Calculated properties

compound; symmetry; system; method; remark; result; experimental value
α-V2O5; Pmmn; Ga substituting for V, 1 in 8; DSH; -; "theoretical widest gap near the Fermi level 3.662 eV; theoretical gap between filled and empty levels 3.662 eV; net spin moment of the cell 2 μB; largest spin moment on one atom 1.524 μB"; undoped V2O5 (Pmmn): band gap = 2.3 eV
Ca6NiAs2; P-62m; neutral V_Ca (11-fold site), 27-atom cell, from the pure elements; PBEsol; -; defect formation energy 1.34 eV; -
CrPd14Te; P4/mmm; neutral Cr-on-Pd antisite (site 4 of 5), 32-atom cell; HISS; -; "net spin moment of the cell 9.251 μB; largest spin moment on one atom 3.679 μB"; -
Co4Ni5; I4/mmm; (0 0 1) face, 6.9 Å film; HISS; doubtful: it includes the strain energy of another functional's geometry; surface energy 0.83 J/m²; -
LaCu2F6; C2/m; -; PBEsol; -; energy of formation -2.49 eV per atom; -
Hf2RuSi2; C2/m; neutral V_Hf (16-fold site), 30-atom cell; SOGGA; -; density of states within about 0.4 eV of the Fermi level 0.527 states/eV per atom; -
magnesium molybdate; Cmcm; neutral Cu_i, 36-atom cell; r2SCAN+rVV10; -; "theoretical widest gap near the Fermi level 1.463 eV; theoretical gap between filled and empty levels 0.540 eV"; undoped MgMoO4 (C2/m): band gap = 4.97 eV (single crystal, optical absorption edge)
PdCoSb4; P2_1/c; -; MACE-MPA-0 (machine-learned potential); -; bulk modulus 88 GPa; -
Ni2InGa2; -; (10-10)-oriented film, about 11 Å thick (on the ordered crystal's own axes); MVS; -; work function 4.82 eV; -
YAuO2; R-3m; neutral V_Au, 28-atom cell; HSEsol; -; "theoretical widest gap near the Fermi level 3.737 eV; theoretical gap between filled and empty levels 0.000 eV; net spin moment of the cell 1 μB; largest spin moment on one atom 0.138 μB"; -
Rh6Al6Si2Ge; R-3; -; LDA; -; density of states within about 0.4 eV of the Fermi level 0.399 states/eV per atom; -
Rb; I4/mmm; (001) surface, 16.0 Å film; MACE-MPA-0 (machine-learned potential); doubtful; surface energy 0.05 J/m²; -
Y3IrPd2Al3; P-62m; (10-10) surface, 12.1 Å film; r2SCAN+SOC; doubtful: it includes the strain energy of another functional's geometry; surface energy 1.38 J/m²; -
V2GaC; P63/mmc; -; r2SCAN+SOC; -; density of states within about 0.4 eV of the Fermi level 0.562 states/eV per atom; -
Zr4SnC2Se; P-6m2; neutral Se_C, 32-atom cell, from the pure elements; HSE06; doubtful: it includes the strain energy of another functional's geometry; defect formation energy 1.10 eV; -
Al2SSe2; I4_1md; Sb_S, 1 in 6; TASK; -; "net spin moment of the cell 1 μB; largest spin moment on one atom 0.362 μB"; -
GeSi7C7Sn; Cm; -; MS2; -; density of states within about 0.4 eV of the Fermi level 0.074 states/eV per atom; -
UReB3; P6_3/mmc; Hf_U, 1 in 6; HISS; -; density of states within about 0.4 eV of the Fermi level 0.149 states/eV per atom; -
rock-salt TiC; Fm-3m; Cd substituting for Ti, 1 in 16; PBEsol; -; substitution energy 7.54 eV; -
TaWSe4; Pmma; 2D form, 2 layers; optB86b-vdW; -; work function 5.52 eV; -
SrRuO3; Imma; -; HSE06; -; theoretical band gap 0.00 eV; SrRuO3 (phase not stated): band gap = 0 eV (metallic, no gap)
V5Ir; Cmmm; -; LDA; -; density of states within about 0.2 eV of the Fermi level 0.791 states/eV per atom; -
ordered ReS1.5Se0.5; P-1; -; rev-vdW-DF2; -; "lattice constant a 6.441 Å; lattice constant b 6.454 Å; lattice constant c 6.596 Å; density 7.926 g/cm³; mean distance to the nearest neighbour 2.391 Å; mean spacing of the layers 6.154 Å"; -
Ta5Te2; -; Sb_Ta (next to 13 Ta and 1 Te) in a sheet, 1 in 20; r2SCAN; -; density of states within about 0.4 eV of the Fermi level 0.567 states/eV per atom; -